Simulation summary

| compound | symmetry | case | experiment | functional | remark | result |
|---|---|---|---|---|---|---|
| tetragonal ordered Mg₀.₂₅Zn₀.₇₅S | P-4m2 | - | Mg0.25Zn0.75S (alloy, P63mc): band gap 3.95 eV (film, 300 K, optical transmission) | QSGW | - | calculated band gap 4.52 eV |
| cubic Hf₃Au | Pm-3n | - | - | r2SCAN | - | density of states within about 0.4 eV of the Fermi level 0.875 states/eV per atom; highest zone-centre vibration of the computed cell 209.9 cm⁻¹ |
| Sr2Ag2PAs | P-6m2 | at 1 GPa | - | TM | - | volume 23.0 Å³ per atom |
| BSe | R-3m | - | - | GW (G₀W₀@r²SCAN) | doubtful: the cell may not be fully relaxed | calculated smallest direct gap 4.177 eV |
| hexagonal WSSe | P-6m2 | +1.2% [1-100]/[0001] shear strain | WSSe (Janus 2H-type monolayer, P3m1): highest zone-centre phonon 420 cm⁻¹ (monolayer, 298 K, Raman) | HSE06+D3 | without LO-TO splitting | highest zone-center phonon frequency 448 cm⁻¹ |
| tetragonal ordered Sc₀.₅Al₀.₅N | I4₁/amd | (001)-plane biaxial strain: +1.5%, cell clamped out of plane | - | HSE06 | - | calculated band gap 2.14 eV |
| cubic Li₂PdGa | F-43m | - | - | PBEsol | - | resistivity at 300 K 8.4 μΩ cm |
| orthorhombic lithium superoxide (LiO₂) | Immm | - | - | LDA | - | density of states within about 0.2 eV of the Fermi level 0.377 states/eV per atom |
| monoclinic Ti₂Al₃ | C2/m | - | - | PBEsol | - | volume 15.9 Å³ per atom |
| rhombohedral Al₂GaAs₃ | R3 | - | - | PET-OMAD-S (machine-learned potential) | without LO-TO splitting | highest zone-center phonon frequency 349 cm⁻¹ |
| tetragonal BaMg₂Sb₂ | I4/mmm | - | - | revTPSS | - | calculated band gap 0.41 eV |
| cubic RbCsO | F-43m | - | - | MVS | - | onset of strong absorption (10 per μm) 3.017 eV; reflectance at 589 nm 12.11 %; refractive index at 589 nm 2.068; extinction coefficient at 589 nm 0.000; refractive index at 193 nm 1.707; extinction coefficient at 193 nm 0.692 |